DFT results

DFT (r2SCAN) run on CuIr2Nb, (100) slab, thickness ≈ 8 Å, indexed as {110} in the underlying tetragonal cell, Zn substituted for the outermost Cu finished: density of states within about 0.2 eV of the Fermi level = 0.863 states/eV per atom
optB88-vdW run on MgRuIrGe (F-43m), Sn substituting for Mg, 1 in 8 finished: density of states within about 0.4 eV of the Fermi level = 0.309 states/eV per atom
HISS run on 2H-AgNiO2 (P63/mmc) (remark: doubtful: the cell's symmetry or starting geometry may have kept it from a lower structure) finished: largest spin moment on one atom = 1.283 μB; vs measured: AgNiO2 (2H hexagonal, charge-ordered sqrt3 x sqrt3 cell, P6322): ordered moment = 1.522 μB (for Ni, 4 K, neutron powder diffraction)
SevenNet-l3i5 (machine-learned potential) run on SnNiIr7Ge3 (Cm) finished: shear modulus (Hill average) = 52.09 GPa, Young's modulus (Hill average) = 145.1 GPa, highest zone-centre vibration of the computed cell = 245.0 cm⁻¹, energy of mixing from Ir7NiGe4 and Ir7NiSn4 in the C2/m structure = 6.607 meV/atom, Poisson's ratio (Hill average) = 0.392, longitudinal speed of sound in a polycrystal = 4.268 km/s
hybrid DFT (HSE06) run on Pd4Pt3Hf (010) (Immm), 6.0 Å thin film finished: density of states within about 0.2 eV of the Fermi level = 0.517 states/eV per atom
PET-MAD-S 1.6 (machine-learned potential) run on RuSc6Ge2 (P-62m) (remark: without LO-TO splitting) finished: highest zone-center phonon frequency = 273 cm-1
DFT (r2SCAN) run on Sn2AuPd3Sb6 (R-3) finished: density of states within about 0.4 eV of the Fermi level = 0.420 states/eV per atom
PET-OMat-S (machine-learned potential) run on Y6UO12 (R-3), neutral Y vacancy, 38-atom cell, from the pure elements finished: formation energy = 13.1 eV